First-principles data

Q: What does HSEsol give for rutile TiO2 (P42/mnm) (+2% uniaxial strain along [001])?
A: The theoretical bandgap is 3.25 eV.
Experimentally, unstrained TiO2 (rutile, P42/mnm) has a band gap of 3.06 eV (298 K, stated as direct).

Task: estimate the r²SCAN result for ordered Ge0.25Si0.75O2 (C2) (on the lattice of SnSi3O8).
Answer: theoretical bandgap 5.25 eV

Task: estimate the GGA-PBEsol result for ordered K0.5Li0.5TaO3 (R3) (+3% uniaxial strain along [0001]).
Answer: theoretical bandgap 2.81 eV

Task: estimate the AM05 result for KAlSiO4 (P31c) (-2% biaxial strain in the (0001) plane).
Answer: theoretical bandgap 4.79 eV

Q: What does LDA give for In3N2As (P3m1)?
A: The theoretical bandgap is 0.00 eV.

Task: estimate the GGA-PBEsol result for Cs2HgBiF6 (Fm-3m) (at 1 GPa).
Answer: theoretical bandgap 0.00 eV

Task: estimate the GGA-PBEsol result for Hf3Si3N8 (P-6).
Answer: theoretical bandgap 2.29 eV

Task: estimate the HSE result for ScNbO4 (P-4m2) (at 3 GPa).
Answer: theoretical bandgap 3.32 eV
In the lab, ScNbO4 (monoclinic wolframite-type, P2/c) at ambient pressure shows a band gap of 4.8 eV (powder, UV-vis diffuse reflectance).

Task: estimate the SCAN result for Al3PAs2 (Cc).
Answer: theoretical bandgap 1.80 eV

Q: What does GGA-PBEsol give for SnO2 (P3_221)?
A: The theoretical bandgap is 1.79 eV.
Experiment gives SnO2 (tetragonal) a band gap of 3.6 eV (bulk value).

Q: What does GGA-PBE give for ordered Cd0.25Hg0.75Se0.125S0.125Te0.75 (R3m)?
A: The theoretical bandgap is 0.00 eV.

Q: What does PW91 give for B2 HfOs (+2% biaxial strain in the (111) plane, other dimensions held)?
A: The theoretical bandgap is 0.00 eV.

Q: What does GGA-PBEsol give for LuGaO3 (P3m1) (-2.4% biaxial strain in the (0001) plane) (remark: doubtful)?
A: The theoretical bandgap is 1.63 eV.

Q: What does rSCAN give for NaCl-type SrTe (+2.4% uniaxial strain along [001])?
A: The theoretical bandgap is 2.17 eV.
Experiment gives unstrained SrTe (Fm-3m) a smallest direct gap of 3.6 eV (optical spectroscopy).

Q: What does HSE06@PBE give for ZnSO4 (F-43m) (at 6 GPa)?
A: The theoretical bandgap is 6.99 eV.

Q: What does B3LYP give for RbCaScN2 (P-4m2)?
A: The theoretical bandgap is 2.47 eV.

Task: estimate the HSE result for CaSnTi2O6 (P4/mmm).
Answer: theoretical bandgap 2.67 eV

Task: estimate the PBEsol+D3(BJ) result for In2CO (R-3m).
Answer: theoretical bandgap 0.00 eV

Task: estimate the GGA-PBEsol result for BaAl2ZrO6 (P4/mmm).
Answer: theoretical bandgap 1.71 eV

Task: estimate the WC result for HfSi5C6 (P3m1).
Answer: theoretical bandgap 1.08 eV

Q: What does MS2 give for cubic CsPbF3?
A: The theoretical bandgap is 2.64 eV.

Task: estimate the GGA-PBEsol result for WTiO4 (Pmn2_1) (+2% biaxial strain in the (001) plane).
Answer: theoretical bandgap 0.00 eV

Task: estimate the PBE+U result for MgCuO2 (P3m1).
Answer: theoretical bandgap 0.00 eV

Task: estimate the RPBE result for BiNO4 (I4_1/amd).
Answer: theoretical bandgap 2.62 eV

Task: estimate the GGA-PBE result for Ta4NbWCN5 (Pm) (+2.25% uniaxial strain along [010], other dimensions held).
Answer: theoretical bandgap 0.00 eV

Task: estimate the HSE06@PBE result for ordered Hf0.5Zr0.5O2 (Cmmm) (-0.8% uniaxial strain along [001]).
Answer: theoretical bandgap 5.62 eV

Task: estimate the PW91 result for a sheet of SnMgO2 (+3% uniaxial strain along a shortest lattice vector, other dimensions held).
Answer: theoretical bandgap 2.47 eV

Task: estimate the vdW-DF result for NaAuTe (P6_3/mmc).
Answer: theoretical bandgap 0.00 eV

Task: estimate the HSE06@PBE result for ordered Mg0.5Zn0.5O (P3m1) (P3m1 order with 17% unlike pairs).
Answer: theoretical bandgap 3.24 eV
Measurements on Mg0.5Zn0.5O (alloy) find a band gap of 4.5 eV (film, metastable solid solution).

Q: What does GW (G₀W₀@PBEsol) give for BeIBr (Ima2)?
A: The theoretical bandgap is 6.39 eV.

Task: estimate the GFN1-xTB (tight binding) result for ordered Zr0.25Ti0.75O2 (C222) (+2.4% biaxial strain in the (010) plane).
Answer: theoretical bandgap 1.71 eV

Task: estimate the PBE+D3(BJ) result for willemite-II Si3N4 (-1.5% biaxial strain in the (111) plane).
Answer: theoretical bandgap 4.09 eV
Experiment gives unstrained Si3N4 (amorphous) a band gap of 5.0 eV (approximate value).